Computed values

As measured, Nb (Im-3m) has a volume of 18.07 Å³/atom (diffraction).
Task: estimate the AM05 result for hcp columbium.
Answer: volume 18.1 Å³/atom

Experimentally, As2S3 (P-1) at ambient pressure has a volume of 24.42 Å³/atom (diffraction).
Q: What does PBEsol+D3(BJ) give for anorpiment (arsenious sulfide) (No. 2) (at 0.5 GPa) (remark: doubtful: it relaxed to a cell whose proportions differ from the given one's by over 8%)?
A: The volume is 20.9 Å³/atom.

Task: estimate the DFT-LDA result for Ag1 Cu3 Pb2 Te6 (No. 1) (-1.5% uniaxial strain along [001]).
Answer: calculated energy gap 0.00 eV

Q: What does rVV10 give for CH₄N₂Te (No. 14)?
A: The volume is 14.5 Å³/atom.

Q: What does r²SCAN give for Ga1 S2 Sb1 Se1 (No. 8)?
A: The density ρ is 3.757 g/cc, the ⟨dNN⟩ is 2.369 Å, the a is 11.93 Å, the lattice constant b is 3.682 Å, the unit-cell parameter c is 7.500 Å and the lattice parameter β (conventional cell) is 116.2 deg.

Experiment gives unstrained NaNiO2 (monoclinic Jahn-Teller distorted layered structure, C2/m) an ordered moment of 1 μB (powder, for Ni, neutron diffraction).
Task: estimate the r²SCAN result for monoclinic sodium nickel dioxide (-1.5% biaxial strain in the (001) plane).
Answer: largest local magnetic moment (spin contribution) 0.836 μ_B, E(ε) − E(0) 4.647 meV/atom and average in-plane stress (tensile positive) -5.075 GPa

Task: estimate the SevenNet-0 (machine-learned potential) result for rubidium hexafluoroiridate(V) (RbIrF₆) (No. 166).
Answer: Voigt–Reuss–Hill shear modulus 3.32 GPa, Hill Young's modulus EH 9.26 GPa, elastic stiffness coefficient c11 21.98 GPa, elastic stiffness coefficient c12 12.34 GPa, elastic stiffness coefficient c13 8.45 GPa and elastic stiffness coefficient c33 29.29 GPa

Task: estimate the GGA-PBEsol result for Al2SnSe (I-42d) (at 4 GPa).
Answer: calculated lowest direct bandgap 1.191 eV

Q: What does PBEsol+DMFT give for Co2 Fe1 Ru1 Y4 (No. 6) (-0.75% biaxial strain in the (010) plane)?
A: The largest paramagnetic-state d-shell local moment at long times is 0.948 μ_B, the largest instantaneous d-shell magnetic moment is 1.988 μ_B and the ratio of the quasiparticle effective mass to the band mass is 1.693.

Task: estimate the PBEsol+SOC result for bismuth monotelluride (BiTe) (No. 225).
Answer: electronic DOS in a window of about ±0.2 eV centered on the Fermi energy 0.564 states/eV per atom and mean Fermi velocity ⟨vF⟩ 10.55 10⁵ m/s

Q: What does PBEsol+SOC give for Ge1 Hg2 Na2 Sn1 (No. 187)?
A: The volume is 22.9 Å³/atom.

Q: What does r²SCAN give for Ba1 La2 O2 (No. 139) (+3% biaxial strain in the (110) plane, other dimensions held)?
A: The ⟨dNN⟩ is 2.770 Å, the minimum distance from Ba to its nearest neighbors is 4.248 Å and the maximum distance from Ba to its first-shell neighbors is 4.248 Å.